Compound  Space group  System  Functional  Remark  Result  expt.
GaBCO  -  sheet  DFT (PBEsol)  -  wavenumber of the lowest-lying optical phonon at the Brillouin zone centre (negative if imaginary) 119.5 cm-1  -
ordered W<sub>0.5</sub>Mo<sub>0.5</sub>Te<sub>2</sub>  P2<sub>1</sub>/m, no. 11  -  optB88-vdW  -  density of states N(E) averaged over approximately E<sub>F</sub> ± 0.4 eV 0.333 states/eV per atom  -
hcp Re  P63/mmc  -1.6% uniaxial strain along [1-100]  DFT (PBE)  doubtful  ⟨v<sub>F</sub>⟩ 5.038 10⁵ m/s  -
half-Heusler ZrNiSn  F-43m, no. 216  +2% biaxial strain in the (001) plane  DFT (PBEsol)  -  strain-induced change in total energy 12.63 meV per atom; direction-averaged in-plane stress σ<sub>ip</sub> (positive for tension) 5.316 GPa  -
GaAlO<sub>3</sub> (gallium aluminum oxide)  R3c, no. 161  -  DFT (PBE)  -  calculated bandgap energy 3.97 eV  GaAlO3 (alloy, R-3c): band gap 6.45 eV (film, XPS energy-loss onset)
In6SSe2Te6  -  sheet, on the lattice of Sb6SSe2Te6  DFT (PBEsol)  -  density of states N(E) averaged over approximately E<sub>F</sub> ± 0.2 eV 0.380 states/eV per atom  -
LuScTa<sub>2</sub>O<sub>8</sub> (lutetium scandium tantalum oxide)  C2, no. 5  -3% biaxial strain in the (001) plane, other dimensions held  DFT (PBE)  -  reciprocal of the direction-averaged inverse hole effective mass 2.180 mₑ; direction-averaged in-plane stress σ<sub>ip</sub> (positive for tension) -12.44 GPa  -
TaMoSe<sub>3</sub>Te  P3m1, no. 156  -  PBE+D3(BJ)  -  formation energy per atom -0.64 eV atom⁻¹  -
SbFeO<sub>2</sub>F<sub>2</sub>  C2/c, no. 15  +2% biaxial strain in the (100) plane  DFT-LDA  doubtful  electron effective mass 5.93 mₑ  -
NbN (niobium nitride)  I4<sub>1</sub>md, no. 109  -  DFT (r2SCAN)  -  compression modulus 332 GPa  NbN (hexagonal epsilon-NbN, P63/mmc): bulk modulus 373.3 GPa (ceramic, 300 K, ultrasonic interferometry)
ordered TlCl<sub>0.5</sub>Br<sub>0.5</sub>  P4/mmm, no. 123  -  PET-MAD-S 1.6 (machine-learned potential)  without LO-TO splitting  maximum zone-center phonon frequency (no LO-TO splitting) 126 cm-1  -
Cu<sub>2</sub>MnGaSe<sub>4</sub> (copper manganese gallium selenide)  I-4, no. 82  -1% uniaxial strain along [001]  DFT (PBEsol)  -  atomic volume 21.3 Å³/atom  -
ZnSnO<sub>3</sub> (zinc tin oxide)  R3c, no. 161  -  DFT (r2SCAN)  without LO-TO splitting  maximum zone-center phonon frequency (no LO-TO splitting) 700 cm-1  -
ordered PbCdS<sub>0.5</sub>Se<sub>1.5</sub>  Pm, no. 6  -  PET-OMat-S (machine-learned potential)  -  atomic volume 26.1 Å³/atom  -
TlNaNiF<sub>4</sub> (thallium sodium nickel fluoride)  I4mm, no. 107  -  DFT (PBEsol)  -  formation energy per atom -1.94 eV atom⁻¹  -
CdSn3O4  -  sheet  DFT (PBE)  doubtful  electron affinity χ 3.56 eV  -
ordered Bi<sub>2</sub>S<sub>1.5</sub>Te<sub>1.5</sub>  P2/m, no. 10  -  MACE-MPA-0+D3(BJ) (machine-learned potential)  without LO-TO splitting  maximum zone-center phonon frequency (no LO-TO splitting) 226 cm-1  -
Mg5STe4  R3m  -  LAK  -  reciprocal of the direction-averaged inverse hole effective mass 0.564 mₑ  -
ordered Sr<sub>0.5</sub>Ba<sub>0.5</sub>ZrO<sub>3</sub>  Pmm2, no. 25  -  HSE06@PBE  -  calculated min. direct gap 5.401 eV  -
intermetallic IrAgCuIn  Pmmm, no. 47  -1.5% biaxial strain in the (001) plane  DFT (PBEsol)  -  calculated bandgap energy 0.00 eV  -
CaIrO3-type Ga2O3  Cmcm  -  PBE+D3  doubtful: it includes the strain energy of another functional's geometry  formation energy per atom -1.64 eV atom⁻¹  Ga2O3 (monoclinic, C2/m): formation enthalpy -1089.1 kJ/mol, or -2.2576 eV/atom (298 K)
L12 Ni<sub>3</sub>Mn  Pm-3m, no. 221  +0.5% biaxial strain in the (111) plane  MEAM (force field)  -  atomic volume 11.4 Å³/atom  unstrained Ni3Mn (Pm-3m): volume 11.60 Å³/atom (diffraction)
K<sub>2</sub>Te<sub>3</sub> (potassium telluride)  Pnma, no. 62  +2.25% biaxial strain in the (001) plane, other dimensions held  DFT (PBEsol)  -  mean nearest-neighbour (NN) spacing 3.134 angstrom; minimum first-shell coordination distance d<sub>min</sub> of K 3.541 angstrom; longest K–X distance (X = first-shell neighbor) 3.941 angstrom  -
MnNb<sub>2</sub>O<sub>6</sub> (manganese niobium oxide)  P4<sub>2</sub>/mnm, no. 136  -1.6% uniaxial strain along [110]  DFT (PBEsol)  -  unit-cell parameter a 4.693 angstrom; unit-cell parameter c 9.279 angstrom; density 5.474 g cm⁻³; mean nearest-neighbour (NN) spacing 1.986 angstrom; minimum first-shell coordination distance d<sub>min</sub> of O 1.965 angstrom; longest O–X distance (X = first-shell neighbor) 2.131 angstrom  unstrained MnNb2O6 (manganocolumbite, Pbcn): density 5.28 g/cm³
ordered Mo<sub>0.375</sub>W<sub>0.625</sub>N  C2/m, no. 12  -  PET-OMat-S (machine-learned potential)  doubtful: the cells may differ in a second way, such as a distortion that only some of them made, so their differences needn't come from the stated change; without LO-TO splitting  maximum zone-center phonon frequency (no LO-TO splitting) 618 cm-1  -
Sc<sub>2</sub>Ti<sub>2</sub>O<sub>7</sub> (scandium titanium oxide)  C2/m, no. 12  +0.75% uniaxial strain along [100]  rigid-ion Morse (force field)  -  strain-induced change in total energy 0.296 meV per atom; stress along the uniaxial loading direction (positive for tension) 0.954 GPa  -
ordered Mg<sub>0.2</sub>Cd<sub>0.8</sub>O  R3m, no. 160  -  DFT-LDA  -  Voigt–Reuss–Hill shear modulus 18.36 GPa; isotropic Young's modulus in the Voigt–Reuss–Hill (VRH) scheme 52.37 GPa; elastic constant C<sub>11</sub> 146.4 GPa; elastic constant C<sub>12</sub> 97.76 GPa; elastic constant C<sub>13</sub> 98.85 GPa; elastic constant C<sub>33</sub> 189.4 GPa  -
intermetallic Co<sub>10</sub>NiAg  P3m1, no. 156  -  WC  -  net magnetization 1.44 μ_B/atom  -
ordered Ga<sub>0.5</sub>Al<sub>0.5</sub>As<sub>0.5</sub>Sb<sub>0.5</sub>  R3m, no. 160  -  rSCAN  doubtful: it includes the strain energy of another functional's geometry  formation energy per atom -0.39 eV atom⁻¹  -
B2 NiAl  -  -  DFT (PBE)  -  density 5.865 g cm⁻³; mean nearest-neighbour (NN) spacing 2.507 angstrom; unit-cell parameter a 2.895 angstrom; mean bond length between the Al site and its 8 nearest neighbours 2.507 angstrom  density 5.86 g/cm³, a = 2.88 Å (CsCl type, 298 K)
HfZr<sub>2</sub>Nb<sub>2</sub>N<sub>5</sub> (hafnium zirconium niobium nitride)  Cm, no. 8  +3% uniaxial strain along [010]  DFT (PBEsol)  doubtful  strain-induced change in total energy 11.66 meV per atom  -
Hf2S3O  P21  -  PET-MAD-S 1.6 (machine-learned potential)  -  atomic volume 18.8 Å³/atom  -